Calculated properties

At the DFT-r2SCAN level, B-Gd₂O₃ shows a net magnetic moment μ of 0.00 μB/atom. According to DFT-r2SCAN, neutral V_Pd in tetragonal BaHo₂PdO₅ (barium holmium palladium oxide) (space group P4/mbm, #127) (Pd-rich limit) has a formation energy before geometry optimization of 3.93 eV and a net magnetic moment change without the 4f contribution of 2 Bohr magnetons. At the r²SCAN+rVV10 level, monoclinic C₁₀H₁₂MnN₂O₆(010) surface (space group C2/c, #15) (2 H (out of O₂H₂) termination above 2 O (out of O₂H₂) and 2 H, from the bulk band edges) shows an electron affinity of 2.11 eV. According to r²SCAN with HSE06 band edges, Sm_K in tetragonal K₂MgH₄ (potassium magnesium hydride) (space group I4/mmm, #139) has a zero-phonon line for hole capture in charge state +1 of 3.50 eV, a relaxation energy for hole capture in charge state +1 of 1.29 eV, a mean phonon energy Eph for capture of a hole by the +1 charge state of 70 meV, a Huang–Rhys factor S (lower bound, hole capture, q = +1) of 18.5, a classical barrier for nonradiative hole capture in charge state +1 of 0.96 eV and a PL peak position for radiative hole capture by the +1 charge state of 2.22 eV. According to DFT-r2SCAN, the (110) surface of L12 TaCo3 (space group Pm-3m) (ending in TaCo over 2 Co) has a WF of 3.83 eV. According to r²SCAN+U, hexagonal Fe₂(SeO₃)₃(101̄0) surface (space group P6₃/m, #176) (O termination above Se and 2 O, from the bulk band edges) has an electron affinity of 5.02 eV. According to DFT-HSE06, F on S's site in La3ZnAlS7 (space group P63) (site 6c at 0.1 0.58 0.27) (remark: further charges may be stable) has a (-/+) transition level above the valence band of 2.79 eV and a (-/+) transition level below the conduction band of 0.52 eV. At the DFT-r2SCAN level, tetragonal MgNb₂O₆ (magnesium niobium oxide) (space group P4₂/mnm, #136) shows an atomic volume of 11.4 Å3/atom. In the lab, MgNb2O6 (Pbcn) shows a volume of 11.31 Å³/atom (diffraction). According to r²SCAN+U, the (010) face of triclinic Fe₁₁O₁₂ (iron oxide) (space group P1̄, #2) (Fe₄O₃ termination above O, from the bulk band edges) has an electron affinity of 2.32 eV. According to DFT-HSE06, a configurationally random alloy of Zn₀.₇₅Fe₀.₂₅V₂O₄ (space group I4₁/a, #88) has a calculated band gap of 2.21 eV. According to r²SCAN+rVV10 with HSE06 band edges, F_Te in chalcopyrite AgAlTe₂ (growth conditions giving the lowest defect formation energy) has a formation energy with the Fermi level at midgap of 2.35 eV. At the r²SCAN+rVV10 with HSE06 band edges level, Sb_Se in monoclinic BaSb₂Se₄ (space group P2₁/c, #14) (4e (0.4, 0.08, 0.4), under optimal growth conditions for forming this defect) (remark: further charges may be stable) shows an E_f(q = +3, EF = E_VBM) of 0.99 eV, an E_f(q = +2, EF = E_VBM) of 0.55 eV, an E_f(q = +1, EF = E_VBM) of 0.71 eV, an E_f(q = 0, EF = E_VBM) of 1.28 eV and an E_f(q = -1, EF = E_VBM) of 1.84 eV. According to r²SCAN+rVV10 with HSE06 band edges, Hᵢ in monoclinic Cu₂Ga₂Te₃S (space group C2, #5) has a (-/+) transition level above the valence band of 0.70 eV and a (-/+) transition level below the conduction band of 0.77 eV. According to r²SCAN+rVV10, the (010) surface of CsTmZnTe3 (space group Cmcm) (ending in Cs over 2 Te, from the bulk band edges) (remark: 4f levels left out) has an electron affinity of 1.02 eV. At the DFT-r2SCAN level, a neutral Y vacancy in tetragonal YC2 (space group I4/mmm) (Y-rich) shows a ΔEf of 4.50 eV. At the DFT-r2SCAN level, tetragonal intermetallic MnFeCo₂(101) surface (space group P4/mmm, #123) (a half-occupied layer of Fe termination above Co) shows a surface energy σ of 2.61 J/m^2. According to DFT-r2SCAN, Mg on Ti's site next to Sc on Ti's site in tetragonal SrTiO3 (space group I4/mcm) (remark: sensitive to the host's soft mode; the perfect host can distort, which the reference lacks; Mg_Ti–Sc_Ti(0) has rearranged away from the named sites; the host may rearrange around Mg_Ti–Sc_Ti(0); Mg_Ti–Sc_Ti(-1) has rearranged away from the named sites; the host may rearrange around Mg_Ti–Sc_Ti(-1)) has a (-/0) acceptor level above the valence band of -0.09 eV. According to DD-RSH-CAM, Nb on Li's site in Li3NbO4 (space group P2/c) (site 2e at 0 0.09 0.25) has a (0/+) donor level above the valence band of 5.18 eV, a (0/+) donor level below the conduction band of 1.86 eV, a (-/0) acceptor level above the valence band of 5.36 eV, a (-/0) acceptor level below the conduction band of 1.69 eV, a (2-/-) double acceptor level above the valence band of 5.78 eV and a (2-/-) double acceptor level below the conduction band of 1.26 eV. At the r²SCAN with HSE06 band edges level, Fe_Cu in tetragonal CuAl₃As₂Se₂ (space group P4̄m2, #115) (growth conditions giving the lowest defect formation energy) shows a formation energy with the Fermi level at midgap of 0.67 eV. According to r²SCAN with HSE06 band edges, O_Bi in tetragonal intermetallic Hf₃Ni₄Bi₄ (space group I4̄2m, #121) (direct coordinates 0 0.5 0, Wyckoff symbol 4c) (remark: further charges may be stable) has a (-/0) acceptor level above the valence band of 0.39 eV and a (-/0) acceptor level below the conduction band of 0.17 eV. At the r²SCAN with HSE06 band edges level, B_Al in rhombohedral Ba₃Al(BO₃)₃ (space group R3̄, #148) (Wyckoff position 3a (0, 0, 0)) (remark: further charges may be stable) shows an emission FWHM at 300 K for hole capture in charge state -1 of 1.00 eV. According to r²SCAN with HSE06 band edges, Fe_Hf in tetragonal Ba₂HfTiO₆ (barium hafnium titanium oxide) (space group P4mm, #99) has a number of unpaired electrons (q = +2) of 4, a number of unpaired electrons (q = +1) of 3, a number of unpaired electrons (q = 0) of 4, a number of unpaired electrons (q = -1) of 5 and a number of unpaired electrons (q = -2) of 4. At the DFT-r2SCAN level, tetragonal intermetallic Ta₄VMn₅(110) surface (space group P4/mmm, #123) (Ta₄VMn₅ termination above Ta₄VMn₅) shows a site-projected magnetic moment of the outermost Ta atoms of 0.58 Bohr magnetons and a site-projected magnetic moment of the outermost V atoms of 2.22 Bohr magnetons. At the PBE0 level, Sr_Hf–Al_Hf in m-HfO₂ (remark: the host may rearrange around Al_Hf–Sr_Hf(-1); the host may rearrange around Sr_Hf(0)) shows a binding energy of the complex ((Al_Hf–Sr_Hf)⁻ formed from Al_Hf⁻ + Sr_Hf⁰, energy cost of separating the pair) of 1.80 eV. At the DFT-r2SCAN level, the (110) face of tetragonal YZr₂N₃ (yttrium zirconium nitride) (space group I4/mmm, #139) (YZr₂N₃ termination above YZr₂N₃) shows a surface energy σ of 1.34 J/m^2. According to DFT-r2SCAN, palmierite-type Ba₃Nb₂O₈(011̄5) surface (space group R3̄m, #166) (O termination above 2 O, from the bulk band edges) has a valence band maximum below the vacuum level of 6.47 eV. At the DFT-HSE06 level, triclinic AlPSe₃S(001) surface (space group P1, #1) (a half-occupied layer of P termination above SeS, from the bulk band edges) shows a valence band maximum below the vacuum level of 6.61 eV. At the DFT-HSE06 level, a configurationally random alloy of Ni₀.₆₆₇Mg₀.₃₃₃Ta₂O₆ (space group P4₂/mnm, #136) shows a calculated band gap of 4.43 eV. According to r²SCAN+rVV10, the (001) surface of NbSe3 (space group P21/m) (ending in Se over 2 Se and Nb and, on the other side, ending in Se over Se and Se) has an average surface formation energy of 0.38 J/m^2 and an azimuthally averaged mean surface stress (tensile > 0) of 0.3 N/m. At the r²SCAN+rVV10 with HSE06 band edges level, Mg_Ga in rhombohedral HgGa₄Sb₄Te (space group R3m, #160) (Wyckoff position 3a (0, 0, 0.2)) shows a (-/0) acceptor level above the valence band of 0.02 eV and a (-/0) acceptor level below the conduction band of 0.55 eV. According to DFT-r2SCAN, a configurationally random alloy of LaCu₀.₅Rh₁.₅Si₂ (space group I4/mmm, #139) has an E_f of -0.97 eV/atom. At the DFT-r2SCAN level, beta-Si₃N₄(112̄0) surface (a half-occupied layer of N termination above Si) shows a surface energy σ of 2.17 J/m^2. In the lab, Si3N4 (phase not stated) shows a mean surface energy of 1.8 J/m² (clean powder surface).